Computed values

formula  space group  method  calculated band-gap energy [eV]  measured
CdZn₅Se₆  R3  GLLB-SC  2.1  CdZn5Se6 (alloy, F-43m): band gap 2.43 eV (295 K, free-exciton photoluminescence)